compound; symmetry; functional; volume per atom [Å^3/atom]; experiment
γ-CuCl; -; r2SCAN; 19.2; volume = 19.90 Å³/atom (diffraction)
MgO; Fm-3m; PBEsol+D3(BJ); 9.3; volume = 9.34 Å³/atom (300 K, diffraction)
Hf1 O4 Sn1; C2/m, No. 12; MACE-MPA-0 (machine-learned potential); 14.2; -
Al3 Cu2; P3̄m1, No. 164; SevenNet-l3i5 (machine-learned potential); 14.9; -
Li; Im3̄m, No. 229; PBEsol; 20.1; volume = 21.05 Å³/atom (20 K, diffraction)
MoSi2-type Au₂Al; -; MACE-MPA-0 (machine-learned potential); 16.9; -
orthorhombic Mo₂C; -; MACE-MPA-0 (machine-learned potential); 12.4; -
Al2PAs; P3m1; MACE-MPA-0 (machine-learned potential); 22.1; -
omega-phase Ti; -; PBEsol; 16.4; Ti (P63/mmc): volume = 17.66 Å³/atom (diffraction)
B2 In1 N7 Sc4; Cm, No. 8; PBE; 11.8; -
In2 Sn1; C2/m, No. 12; PBEsol; 25.7; -
chalcopyrite MgSiAs₂; -; r2SCAN; 23.4; -